HfZr2SiO8 (space group Pm) was studied in hybrid DFT (HSE06), where its theoretical smallest direct gap equals 4.472 eV.
Ba2TiO4 (space group I4/mmm) was studied in SCAN, where its volume equals 15 Å³ per atom. Measurements on Ba2TiO4 (P21/c) find a volume of 17.65 Å³/atom (diffraction).
Within DFT-PBEsol, BeZnS2 (space group P3m1) (-3% equibiaxial strain in (0001)) is found to have a theoretical smallest direct gap of 2.785 eV.
Within MACE-MPA-0 (machine-learned potential), TaNbN2 (space group C2/m) (+3% biaxial strain in the (001) plane, other dimensions held) is found to have an energy relative to the unstrained cell of 45.74 meV/atom and a mean in-plane stress, positive in tension of 21.16 GPa.
GaAlAs2 (space group Cm) (+0.8% uniaxial deformation along [100]) was studied in DFT-PBEsol, where its lattice constant a equals 13.45 Å, its lattice constant b equals 4.021 Å, its lattice constant c equals 6.949 Å, its density equals 4.430 g/cm³, its mean distance to the nearest neighbour equals 2.463 Å and its shortest distance from Al to its first shell of neighbours equals 2.460 Å.
Within HSE06@PBE, HfZrO4 (space group P21/m) is found to have a theoretical smallest direct gap of 6.330 eV.
Within PBE+D3(BJ), W2Mo2SSe7 (space group Pm) (+4.5% equibiaxial strain in (001)) is found to have a volume of 21 Å³ per atom.
SnZnSe2 (space group R-3m) was studied in DFT (r2SCAN), where its density of states within about 0.2 eV of the Fermi level equals 0.104 states/eV per atom.
Within SCAN, Pb2LaTaO6 (space group P4/mmm) (remark: doubtful: it includes the strain energy of another functional's geometry) is found to have an energy of formation of -2.2 eV per atom.
CuPt-ordered Ga2PAs (-1.5% uniaxial deformation along [0001]) was studied in DFT-PBE, where its mean transverse strain equals 0.269 %.
Within r2SCAN+D3(BJ), Mo4Se5S3 (space group Cm) is found to have a volume of 20 Å³ per atom.
Ga2AlSb3 (space group I-4m2) was studied in DFT (LDA), where its shear modulus (Hill average) equals 32.23 GPa, its Young's modulus (Hill average) equals 81.06 GPa, its elastic constant C11 equals 104.3 GPa, its elastic constant C12 equals 21.85 GPa and its elastic constant C13 equals 40.74 GPa.